First-principles data

SrBaTi$_{2}$O$_{6}$ in P4/mmm, tetragonal by PET-OMat-S (machine-learned potential) => volume 12.7 Å^3/atom
CuAu-ordered AlInAs$_{2}$ by MACE-MPA-0 (machine-learned potential) => volume 26.3 Å^3/atom
Cu$_{2}$InScO$_{4}$ in P$\bar{3}$m1, trigonal by PBEsol => volume 13.1 Å^3/atom
tellurium-I by r²SCAN => volume 36.2 Å^3/atom [measured: volume 33.94 Å³/atom (diffraction)]